Calculated properties

According to r2SCAN meta-GGA, CaTiCu$_2$ [P4/mmm, No. 123] has a magnetization M of 0.16 μB per atom.

At the PBEsol+SOC level, Ba$_2$FeWO$_6$ double perovskite [Fm-3m, No. 225] shows a magnetization M of 0.40 μB per atom.

At the r2SCAN meta-GGA level, antiperovskite Mn$_3$ZnN [Pm-3m, No. 221] (remark: doubtful: two programs disagree under PBEsol) shows a magnetization M of 2.04 μB per atom.

According to AM05, TaMn3Ge2C2 [P3m1] has a magnetization M of 0.71 μB per atom.

According to PBEsol+SOC, Mg$_3$FeO$_4$ [Pm-3m, No. 221] (remark: not the ground state) has a magnetization M of 0.00 μB per atom.

At the HSE06 hybrid DFT level, Cu2NiCo [P4/mmm] shows a magnetization M of 0.83 μB per atom.

According to PBEsol+SOC, TiAu3In2 [P4/mmm] has a magnetization M of 0.14 μB per atom.

At the r2SCAN+SOC level, CoNi$_5$ [P4/mmm, No. 123] (+1.6% uniaxial strain along [110]) shows a magnetization M of 0.91 μB per atom.

At the r2SCAN meta-GGA level, ErPdCu$_4$ [F-43m, No. 216] shows a magnetization M of 0.47 μB per atom.

According to DFT (PBEsol), Zr$_2$TiPd$_2$In$_3$ [Amm2, No. 38] has a magnetization M of 0.03 μB per atom.

According to optB88-vdW, LaCo$_2$In$_2$B [P4/mmm, No. 123] has a magnetization M of 0.22 μB per atom.

According to mBEEF, GdCo$_2$Si$_2$ [I4/mmm, No. 139] has a magnetization M of 0.00 μB per atom.

At the DFT (PBEsol) level, MnCo2CuN [P4/mmm] shows a magnetization M of 0.84 μB per atom.

According to r2SCAN meta-GGA, ZrTiFeAl$_3$ [R3m, No. 160] (remark: doubtful) has a magnetization M of 0.24 μB per atom.

According to r2SCAN meta-GGA, L21 MnFe$_2$Si (-0.75% uniaxial strain along [001]) has a magnetization M of 0.75 μB per atom. Experiment gives unstrained MnFe2Si (Fm-3m) a saturation moment per atom of 0.55 μB (polycrystal, 3 K, vibrating sample magnetometry).

At the DFT (PBEsol) level, L12 Fe$_3$Ge shows a magnetization M of 1.56 μB per atom. As measured, it has a saturation moment per atom of 1.65 μB (cubic L1_2 (ε1), 0 K).